{"formula": "hexagonal tantalum monoarsenide", "sg": "P-6m2", "case": "+3% biaxial strain parallel to (0001)", "xc": "PBE", "strain along the (0001) plane normal [%]": -2.263}
{"formula": "tetragonal La2RuAlO6", "sg": "P4/mmm", "case": "P = 3 GPa", "xc": "PBE", "remark": "doubtful", "maximum site-projected spin moment [Bohr magnetons]": 0.301}
{"formula": "tetragonal PbAl2ZrSe6", "sg": "I-42m", "case": "lattice fixed to that of BaAl2ZrSe6", "xc": "PBE", "mean nearest-neighbor separation [Å]": 2.656, "average nearest-neighbor distance at the 12-coordinate Pb site [Å]": 3.543}
{"formula": "orthorhombic Pt2GeSi", "sg": "Pmma", "case": "+3% biaxial strain parallel to (001)", "xc": "PET-OMat-S (machine-learned potential)", "cell volume per atom [Å³/atom]": 16.4}
{"formula": "chalcopyrite magnesium silicon diphosphide", "sg": "I-42d", "xc": "PBE", "lowest optical phonon frequency at Γ (imaginary shown as negative) [cm-1]": 122.3}
{"formula": "zincblende vanadium(III) nitride", "sg": "F-43m", "experimental value": "VN (face-centred cubic, Fm-3m): density = 6.13 g/cm³", "xc": "PBE", "remark": "not the ground state", "crystal density [g/cm3]": 4.904, "mean nearest-neighbor separation [Å]": 1.926, "a-axis lattice constant [Å]": 4.447, "min. NN distance for V [Å]": 1.926}
{"formula": "rhombohedral boric oxide", "sg": "R-3c", "case": "+3% biaxial strain parallel to (0001)", "experimental value": "unstrained B2O3 (amorphous): optical gap = 7.2 eV (UV absorption edge)", "xc": "PBE0@PBE", "calculated band-gap energy [eV]": 7.06}
{"formula": "orthorhombic W3Ag", "sg": "Cmmm", "xc": "EAM (force field)", "cell volume per atom [Å³/atom]": 16.6}
{"formula": "trigonal CdHgZn2S4", "sg": "P3m1", "xc": "PBE+D3", "hole effective mass mh* harmonically averaged over directions [m0]": 0.355}
{"formula": "tetragonal Cd5S4Se", "sg": "I4/mmm", "xc": "LDA", "cell volume per atom [Å³/atom]": 19.7}
{"formula": "cubic barium titanium oxide", "case": "+2.4% biaxial strain parallel to (111)", "xc": "PBE", "strain energy per atom [meV per atom]": 15.55, "average in-plane normal stress (+ tensile, − compressive) [GPa]": 7.952}
{"formula": "trigonal Li3LaPAs", "sg": "P3m1", "xc": "PBE", "remark": "without LO-TO splitting", "highest optical phonon frequency at Γ [cm-1]": 423}
{"formula": "ZrSnO4", "sg": "P-4m2", "xc": "SevenNet-l3i5 (machine-learned potential)", "cell volume per atom [Å³/atom]": 11.9}
{"formula": "gallium monoselenide", "case": "two-dimensional crystal", "xc": "PBE+D3", "EA [eV]": 3.92}
{"formula": "Pd5CuSn6", "sg": "P-3m1", "xc": "PBEsol", "remark": "without LO-TO splitting", "highest optical phonon frequency at Γ [cm-1]": 217}
{"formula": "trigonal rubidium hexafluoroplatinate(IV)", "sg": "P-3m1", "case": "+0.75% [11-20]/[1-100] shear strain", "xc": "r2SCAN", "strain energy per atom [meV per atom]": 0.051, "τ [GPa]": 0.131}
{"formula": "rhombohedral CdZnO2", "sg": "R3m", "xc": "MACE-MPA-0 (machine-learned potential)", "cell volume per atom [Å³/atom]": 14.6}
{"formula": "B4N3Sb", "sg": "C2/m", "xc": "r2SCAN+SOC", "calculated band-gap energy [eV]": 0.00}
{"formula": "monoclinic WMoSe2Te2", "sg": "Cm", "case": "under uniaxial strain of -2.4% in the [010] direction", "xc": "rev-vdW-DF2", "electron effective mass m* [m0]": 0.48}
{"formula": "alpha-trisilicon tetranitride", "experimental value": "optical gap = 5.6 eV (powder, diffuse reflectance edge)", "xc": "HSE06+D4", "calculated band-gap energy [eV]": 6.11}
{"formula": "monoclinic BaCaTi2O6", "sg": "Pm", "xc": "MACE-MPA-0 (machine-learned potential)", "cell volume per atom [Å³/atom]": 12.7}
{"formula": "orthorhombic BaCaSn2O6", "sg": "Imm2", "xc": "PBEsol", "enthalpy of formation [eV/atom]": -2.30}
{"formula": "Sn2STe", "sg": "P4/mmm", "xc": "r2SCAN", "crystal density [g/cm3]": 5.732, "mean nearest-neighbor separation [Å]": 3.063, "a-axis lattice constant [Å]": 4.331, "length of lattice vector c [Å]": 6.132, "average nearest-neighbor distance at the 6-coordinate Sn site [Å]": 3.064}
{"formula": "antimony(III) sulfide", "case": "two-dimensional crystal", "xc": "PBEsol", "mean nearest-neighbor separation [Å]": 2.692, "thickness between the outermost atoms [Å]": 6.469, "a-axis lattice constant [Å]": 3.855, "average distance from the S site to its first coordination shell [Å]": 2.755}